DFT results

Formula & Symmetry & Theory & Bulk modulus B [GPa] & lab value \\
\hline
orthorhombic N$_4$H$_{16}$P$_4$O$_{12}$ & Cmce & r2SCAN+rVV10 & 34 & - \\
tetragonal TaTiO$_4$ & I4$_1$/a & r2SCAN+U & 226 & - \\
chalcopyrite ZnGeAs$_2$ & I$\bar{4}$2d & r²SCAN & 70 & - \\
cubic GeTe & Fm-3m & r2SCAN+rVV10 & 54 & GeTe (R3m): bulk modulus 49.9 GPa \\
tetragonal Cu$_5$Pd$_2$Ni & I4/mmm & r²SCAN & 176 & - \\
SnVO4 & Cmmm & r2SCAN+U & 234 & - \\
tetragonal Fe$_3$Si$_4$B & I4/mcm & r²SCAN & 173 & - \\
rutile NbO$_2$ & - & r²SCAN & 254 & NbO2 (distorted rutile (alpha), I41/a): bulk modulus 236 GPa (single crystal, ultrasonic measurements) \\
monoclinic Co$_2$O$_3$ & C2/m & r²SCAN & 175 & - \\
triclinic RuY$_2$LuGdBr$_5$ & P1 & r²SCAN & 23 & - \\
monoclinic Al$_6$Be$_2$O$_{11}$ & P2$_1$ & r²SCAN & 233 & - \\
cubic MgSe & Pm$\bar{3}$n & r2SCAN+rVV10 & 40 & MgSe (Fm-3m): bulk modulus 62.8 GPa (powder, energy-dispersive X-ray diffraction under pressure) \\